Calculated properties

With r2SCAN, we obtain for the molybdenum arsenide Mo2As3 in C2/m, monoclinic a cell volume per atom of 17.4 Å3/atom.
Calculations on PbS in Ima2 with PBE yield a cell volume per atom of 48.8 Å3/atom. When PbS (Fm-3m) is measured, the volume is 25.91 Å³/atom (150 K, diffraction).
With r2SCAN+U, we obtain for beta′-MoO3 a cell volume per atom of 13.4 Å3/atom. In the lab, it shows a volume of 13.18 Å³/atom (diffraction).
Calculations on Mg4Mn2TiO8 in I4/mmm with r2SCAN+U yield a cell volume per atom of 10.6 Å3/atom.
With r2SCAN+rVV10, we obtain for Zr2TeBr6 in C2/m, monoclinic a cell volume per atom of 32.2 Å3/atom.
Calculations on La2IBr2 in C2/m, monoclinic with HSEsol yield a cell volume per atom of 35.1 Å3/atom.
With HSE06, we obtain for RbLaF4 in Pnma a cell volume per atom of 17.0 Å3/atom. Experimentally, RbLaF4 (Pnma) has a volume of 16.84 Å³/atom (295 K, diffraction).
Calculations on the tungsten iridium boride WIrB6 in P3m1, trigonal (NSP calculation) with r2SCAN yield a cell volume per atom of 8.7 Å3/atom.
Calculations on the lithium barium telluride Li2BaTe2 in P-3m1, trigonal with HSEsol yield a cell volume per atom of 30.4 Å3/atom.
With r2SCAN, we obtain for K2Li4Te3 in P4/nmm a cell volume per atom of 27.7 Å3/atom.
Calculations on the thallium silver telluride TlAgTe in Pnma, orthorhombic with PBE yield a cell volume per atom of 29.1 Å3/atom. Experimentally, it has a volume of 27.63 Å³/atom (diffraction).
Calculations on SiCCl3F3 in C2/m, monoclinic with r2SCAN+D4 yield a cell volume per atom of 20.8 Å3/atom. Experimentally, it has a volume of 21.24 Å³/atom (diffraction).
Calculations on LaBeBO4 in P63 with r2SCAN yield a cell volume per atom of 10.3 Å3/atom.
Calculations on Cu2MnIn intermetallic in Fm-3m, cubic with r2SCAN yield a cell volume per atom of 14.7 Å3/atom. Measurements on it find a volume of 14.80 Å³/atom (diffraction).
Calculations on the zinc manganese chloride ZnMn2Cl6 in Pnnm, orthorhombic with r2SCAN+U+rVV10 yield a cell volume per atom of 21.5 Å3/atom.
With r2SCAN, we obtain for Tl2PdCl4 in P4/mmm a cell volume per atom of 30.9 Å3/atom. As measured, Tl2PdCl4 (P4/mmm) has a volume of 31.39 Å³/atom (diffraction).
Calculations on Ag7Ni2Cl11 in C2/m with r2SCAN+U yield a cell volume per atom of 21.5 Å3/atom.
With r2SCAN+rVV10, we obtain for the indium fluoride InF in Fddd, orthorhombic a cell volume per atom of 21.2 Å3/atom.
Calculations on Y2MgNi2 intermetallic in P4/mbm, tetragonal with PBE yield a cell volume per atom of 20.4 Å3/atom.
Calculations on the barium gallium oxide BaGa2O4 in P6322, hexagonal with r2SCAN yield a cell volume per atom of 16.0 Å3/atom.
Calculations on MoTeSe in P-3m1, trigonal with r2SCAN+rVV10 yield a cell volume per atom of 23.2 Å3/atom.
With r2SCAN, we obtain for the scandium iridium silicide ScIr3Si2 in Imma, orthorhombic (NSP calculation) a cell volume per atom of 15.5 Å3/atom.
With r2SCAN+U, we obtain for the lithium scandium molybdenum oxide LiScMo3O8 in P3m1, trigonal a cell volume per atom of 10.8 Å3/atom.
Calculations on the rubidium thallium mercury bromide RbTlHg2Br6 in P21/m, monoclinic with r2SCAN+rVV10 yield a cell volume per atom of 32.4 Å3/atom.